Simulation summary

Rb2CdF2Cl2 [P4/mmm] / rev-vdW-DF2 / average volume per atom: 26.7 A^3/atom
orthorhombic CoPtPdNi [Pmmm] / DFT-PBE / average volume per atom: 13.4 A^3/atom
tetragonal aluminium tantalate (AlTaO₄) [I4̄m2] / vdW-DF2 / average volume per atom: 12.3 A^3/atom [observed: AlTaO4 (C2/m): volume = 11.73 Å³/atom (diffraction)]
BaSnF6 [R-3], +1.5% biaxial strain in the (0001) plane / DFT-r2SCAN / average volume per atom: 14.9 A^3/atom
HfNbNO3 [P21] / DFT-r2SCAN / average volume per atom: 11.1 A^3/atom
trigonal Ti₂NbCAs₂ [P3m1] / DFT-PBEsol / average volume per atom: 14.6 A^3/atom
CuPt-ordered Ga₂PAs / revPBE+D3 / average volume per atom: 22.1 A^3/atom
orthorhombic hafnium monosilicide (HfSi) [Cmmm] / PET-OMat-S (machine-learned potential) (remark: doubtful: it relaxed to a cell whose proportions differ from the given one's by over 8%) / average volume per atom: 17.8 A^3/atom [observed: HfSi (Pnma): volume = 16.97 Å³/atom (diffraction)]
trigonal PbSi₃C₂Ge₂ [P3m1] / GFN1-xTB (tight binding) / average volume per atom: 17.0 A^3/atom
InGaAlSb3 [P1], Cm order / PET-OMAD-S (machine-learned potential) / average volume per atom: 30.7 A^3/atom
monoclinic MgGeTe₃ [Pm], +2.4% biaxial strain in the (001) plane / rev-vdW-DF2 / average volume per atom: 30.9 A^3/atom
cubic CePdSn [F4̄3m] / DFT-r2SCAN / average volume per atom: 24.9 A^3/atom [observed: CePdSn (Pnma): volume = 23.61 Å³/atom (diffraction)]
hexagonal zinc telluride (ZnTe) [P6₂22] / PET-OMAD-S (machine-learned potential) / average volume per atom: 25.2 A^3/atom [observed: ZnTe (F-43m): volume = 28.08 Å³/atom (diffraction)]
orthorhombic MnCoNi₂ [Pmmm], -2.4% biaxial strain in the (001) plane / SevenNet-0 (machine-learned potential) (remark: not the ground state) / average volume per atom: 10.8 A^3/atom
CoAl [Cm] / SevenNet-0 (machine-learned potential) / average volume per atom: 12.2 A^3/atom
CuAu-I ordered InGaAs₂ / PBE+D3 / average volume per atom: 26.0 A^3/atom
hexagonal Mo₃VTe₈ [P6̄m2], -1.5% biaxial strain in the (0001) plane / rev-vdW-DF2 / average volume per atom: 24.7 A^3/atom
trigonal In₃PAsSb [P3m1] / PBE+D3 / average volume per atom: 30.3 A^3/atom
tetragonal Sc₄GaN₅ [I4/mmm] / PET-MAD-S 1.6+D3(BJ) (machine-learned potential) / average volume per atom: 10.8 A^3/atom
cubic magnesia (MgO) [Fm3̄m] / PBE+D3(BJ) / average volume per atom: 9.3 A^3/atom [observed: volume = 9.44 Å³/atom (diffraction)]
KTaO3 [Pm-3m] / DFT-PBEsol / average volume per atom: 12.7 A^3/atom [observed: volume = 12.69 Å³/atom (298 K, diffraction)]
trigonal WSiC₂ [P3m1], +2.25% biaxial strain in the (0001) plane / DFT-PBEsol / average volume per atom: 11.9 A^3/atom
orthorhombic Ti₂SiGe [Pmmm] / PET-MAD-S 1.6 (machine-learned potential) / average volume per atom: 15.2 A^3/atom
monoclinic Ti₃Ni₃Al₂ [Pm], +2% biaxial strain in the (001) plane / SevenNet-0 (machine-learned potential) / average volume per atom: 13.8 A^3/atom
WMoGeSi3 [Amm2] / PET-OMat-S (machine-learned potential) / average volume per atom: 14.0 A^3/atom
orthorhombic InGaPAs [Pmm2] / PET-MAD-S 1.6 (machine-learned potential) / average volume per atom: 24.2 A^3/atom
hexagonal RuGe [P6₃/mmc], started as NiAs type / MACE-MPA-0 (machine-learned potential) (remark: doubtful: it relaxed to a cell whose proportions differ from the given one's by over 8%) / average volume per atom: 15.4 A^3/atom
C15 ZrV2 [Fd-3m], -2.4% biaxial strain in the (001) plane / DFT-PBEsol / average volume per atom: 15.8 A^3/atom [observed: unstrained ZrV2 (Fd-3m): volume = 17.23 Å³/atom (diffraction)]
tetragonal Sr₂SnNbO₆ [P4/mmm], at 9 GPa / DFT-r2SCAN / average volume per atom: 12.7 A^3/atom
trigonal Si₂CGe [P3m1], +0.8% uniaxial strain along [11-20] / DFT-PBEsol / average volume per atom: 15.1 A^3/atom
monoclinic CaGa₄O₇ [C2/c], -1% biaxial strain in the (001) plane / DFT-PBE / average volume per atom: 13.9 A^3/atom [observed: unstrained CaGa4O7 (C2/c): volume = 13.36 Å³/atom (diffraction)]
CdAl4O7 [C2/c], -1.2% uniaxial strain along [100] / PET-OMAD-S (machine-learned potential) / average volume per atom: 12.2 A^3/atom